Simulation summary

Compound, Symmetry, Case, measured, Functional, Remark, Result
Al4 In1 P4 Sb1, R3m, -, -, r2SCAN meta-GGA, -, formation energy -0.52 eV per atom
Ca2 O4 Si1, C2/c, -, -, HSE06 hybrid DFT, -, calculated VBM–CBM gap 6.36 eV
Bi1 Br1 Ca4 Cl1 P1, P2/m, -, -, r2SCAN meta-GGA, -, atomic volume 29.4 Å3/atom
Au2 Br3 Cs6 I1, C2, -, -, WC, doubtful: it includes the strain energy of another functional's geometry, formation energy -1.27 eV per atom
Co2 Mg1 Ta1, P4/mmm, -, -, HSE06 hybrid DFT, -, density of states within about 0.2 eV of the Fermi energy 0.331 states/eV per atom; spin polarization near the Fermi level -3.37 %; maximum atom-resolved spin moment 1.565 Bohr magnetons
Cu1 O3 Si1, Pmma, +3% uniaxial strain along [010], "unstrained Cu1 O3 Si1 (dehydrated dioptase, R-3): band gap 3.52 eV (powder, 300 K, UV-VIS reflectance)", LDA+U, not the ground state, calculated VBM–CBM gap 1.70 eV
Sc2CoIn, P4/mmm, -1.5% biaxial strain in the (100) plane, -, HSE06 hybrid DFT, -, magnetic moment 0.29 Bohr magnetons per atom
Pd3Au, I4/mmm, -0.75% biaxial strain in the (100) plane, -, GGA-PBEsol, without LO-TO splitting, highest-frequency Γ mode without LO–TO splitting 215 cm-1
Ba1 O1, P6_3/mmc, -, Ba1 O1 (Fm-3m): highest zone-centre phonon 146 cm⁻¹ (infrared TO mode), PET-OMAD-S (machine-learned potential), without LO-TO splitting, highest-frequency Γ mode without LO–TO splitting 264 cm-1
Cu1 Mg1 Zr4, P4/mmm, -, -, LDA (VWN), -, density of states within about 0.4 eV of the Fermi energy 0.879 states/eV per atom
B4 Hf1 Y1, Pmmm, -, -, SevenNet-l3i5 (machine-learned potential), -, B_0 210 GPa
ScPdSn, F-43m, on the lattice of ScNiSn, -, r2SCAN meta-GGA, -, average nearest-neighbour interatomic distance 2.658 angstrom; average distance from the Pd site to its 8 nearest neighbors 2.658 angstrom
SnPb3F4Br4, Cm, "+1.6% uniaxial strain along [010], other dimensions held", -, r2SCAN+rVV10, -, calculated direct band gap 2.853 eV
Ga1 In1 Li2 Se4, I-4, +1% uniaxial strain along [001], -, GGA-PBEsol, -, calculated VBM–CBM gap 1.85 eV
Al2 F6 Mo1 Na1, Fm-3m, -, -, optB86b-vdW, -, maximum atom-resolved spin moment 2.563 Bohr magnetons
AlB2-type NbB2, -, -, -, vdW-DF3-opt2, -, lowest optical phonon frequency at Γ (imaginary shown as negative) 420.4 cm-1